Crystal  Space group  Functional  Heat of formation [eV/atom]  observed
K-Pt-Pb compound KPt₂Pb  R-3m, rhombohedral  r2SCAN+rVV10  -0.11  -
RuSiAt  P2₁/c, monoclinic  r²SCAN  -0.05  -
Li₃AsO₄  Pmn2₁, orthorhombic  PBE  -1.93  formation enthalpy -1702 kJ/mol, or -2.205 eV/atom (298 K, Barin's thermochemical tables)
chromium vanadium selenide Cr₂V₃Se₆  R-3, rhombohedral  r²SCAN  -0.96  -
Ti3B2  P4/mbm  r²SCAN  -0.64  -
CuV2O6  I4122  r²SCAN  -2.04  -
InSn₂I₄Cl  Fmm2, orthorhombic  r2SCAN+rVV10  -0.62  -
Kurrol's salt (NaPO3)  P21/c  r²SCAN  -2.40  NaPO3 (phase not stated): formation enthalpy -288.6 kcal/mol, or -2.503 eV/atom (298 K)
Li2NiCoO4  Imma  r²SCAN  -1.65  -
NaTcSi₂O₆  C2/c, monoclinic  r²SCAN  -2.45  -
Mg2Ga2O5  C2/m  r²SCAN  -2.48  -
Se₆Br₃Cl  P1, triclinic  r2SCAN+D4  -0.10  -